SevenNet-l3i5 (machine-learned potential) run on chalcopyrite copper aluminum disulfide, uniaxial strain ε = -1% along [100] finished: volume = 18.7 Å³/atom [observed: unstrained CuAlS2 (I-42d): volume 18.57 Å³/atom (diffraction)]
r²SCAN run on Hf2SeS [Imm2] finished: volume = 18.1 Å³/atom
r²SCAN run on orthorhombic copper germanium selenide [Imm2], -0.5% biaxial strain parallel to (001) finished: volume = 21.5 Å³/atom [observed: unstrained Cu2GeSe3 (Cc): volume 21.48 Å³/atom (293 K, diffraction)]
GGA-PBEsol run on ZrSi4CGe4 [Cm] finished: volume = 19.2 Å³/atom
GGA-PBEsol run on Li2BaGa2 [I4/mmm] finished: volume = 23.2 Å³/atom
PET-OMat-S (machine-learned potential) run on FeB-type lanthanum monosilicide, at 1 gigapascals finished: volume = 25.3 Å³/atom [observed: LaSi (Pnma) at ambient pressure: volume 25.16 Å³/atom (diffraction)]
PET-OMat-S (machine-learned potential) run on PdPtGeSi [Pmc2₁] finished: volume = 16.0 Å³/atom
GGA-PBE run on PbInSi [P6₃/mmc], at 0.5 gigapascals finished: volume = 25.0 Å³/atom